Simulation summary

crystal, symmetry, system, lab value, functional, remark, cell volume per atom [Å^3/atom]
Pt2BrCl5I2, "Cm, #8", -, -, HSE06+D3(BJ), doubtful, 24.8
InAlPAs, "P3m1, #156", at 2 GPa, -, PET-MAD-S 1.6 (machine-learned potential), -, 23.6
PbBe2ZnSe4, "Pm, #6", -, -, PBEsol, -, 22.1
NbAu5, Cmmm, -, -, r2SCAN+rVV10, -, 17.4
Mg2Sc2Ag3Zn, P-4m2, -, -, r2SCAN+SOC, -, 18.5
InGaBAlSb4, "Pm, #6", -, -, HSE12s, -, 27.4
3R-MoSSe, R3m, at 6 GPa, -, rev-vdW-DF2, -, 17.4
InGaTe5, I-4, -, -, PET-OMAD-S (machine-learned potential), -, 31.6
rock-salt HfC, Fm-3m, +1% biaxial strain in the (111) plane, -, HISS+SOC, -, 12.6
Ta2TiIr, "Fm-3m, #225", -, -, PET-MAD-S 1.6 (machine-learned potential), -, 16.2
Al4S4TeSe, "Cm, #8", -3% biaxial strain in the (100) plane, -, r2SCAN+D3(BJ), -, 21.9
barium trisulfide, "Aea2, #41", -, BaS3 (P21212): volume = 24.16 Å³/atom (diffraction), PBEsol, -, 27.1
Be2SnGeAs4, "I-4, #82", +1% biaxial strain in the (001) plane, -, mBEEF, -, 21.2
hafnium germanate, "Cmmm, #65", -, HfGeO4 (I41/a): volume = 10.34 Å³/atom (diffraction), MACE-MPA-0 (machine-learned potential), -, 11.2
MoAl2, Cmmm, -, -, HSE06, -, 15.0
Ti4MoWAl6, "C2/m, #12", -, -, EAM (force field), -, 17.4
HfPbSe3Te, "P3m1, #156", -, -, SCAN+rVV10, -, 27.9
K3In2Br5, "I4/mmm, #139", -, -, HSE06, -, 37.2
PtAl5, C2/m, -, -, PBEsol, -, 15.3
MgZrIrIn, "F-43m, #216", -, -, TM, -, 17.7
ZrCu2Sn, P63/mmc, -, -, r2SCAN+SOC, -, 16.8
germanium selenide, "Cmc2_1, #36", -, GeSe (Pnma): volume = 22.91 Å³/atom (diffraction), r2SCAN+D3(BJ), -, 26.3
Ca2MnN2, "C2/m, #12", -, -, PBEsol, not the ground state, 14.8
Cs5F4Cl, C2/m, -, -, LDA, -, 26.0